- Ni2Cu2Al (I4/mmm): hybrid DFT (HSE06) (remark: doubtful: it relaxed to a cell whose proportions differ from the given one's by over 8%) mean atomic volume 11.6 Å³ per atom
- solid hydrogen peroxide (HO) (P41212), (110) in-plane biaxial strain of +0.8%: r²SCAN+D3(BJ) energy difference ΔE with respect to the unstrained lattice 0.143 meV atom⁻¹, mean biaxial stress (tension positive) 0.382 GPa
- La2Au3Sb (Pmm2): DFT (r2SCAN) crystallographic density Dx 10.63 g/cm³, mean nearest-neighbour distance 2.917 Å, a-axis lattice constant 4.004 Å, lattice parameter b 4.606 Å, c-axis length 8.386 Å, average Sb-site bond length (3 nearest neighbors) 2.744 Å
- Sc2Nb2SnGe (Imma): DFT-PBEsol density of states within about 0.4 eV of the Fermi energy 0.784 states/eV per atom, highest zone-center phonon frequency of the computed cell 264.9 cm^-1
- Zr2WC2 (R3m): DFT (r2SCAN) calculated band gap 0.00 eV
- MgAg3B (P63/mmc), on the lattice of MgRh3B: hybrid DFT (HSE06) calculated band gap 0.00 eV
- Sc2ZnSnO6 (R3), +1% uniaxial strain along [0001]: DD-r²SCANH calculated band gap 5.83 eV
- Lu2BiSbO8 (C2): hybrid DFT (HSE06) calculated band gap 2.57 eV
- HgTl2PbCl4 (C2/m): SOGGA direction-averaged hole mass mh (harmonic mean) 0.472 m₀
- rock-salt AgCl (Fm-3m), +0.8% uniaxial strain along [111]: DFT-PBEsol low-frequency dielectric constant 12.4 [experiment: unstrained AgCl (Fm-3m): static permittivity 11.15 (298 K)]
- Rh2SnPb3 (Pn-3m): DFT-PBEsol highest zone-center phonon frequency of the computed cell 150.6 cm^-1
- magnetite (Fe3O4), pressure: 10 GPa: CHGNet 0.3.0 (machine-learned potential) mean atomic volume 10.4 Å³ per atom [experiment: Fe3O4 (Fd-3m) at ambient pressure: volume 10.56 Å³/atom (diffraction)]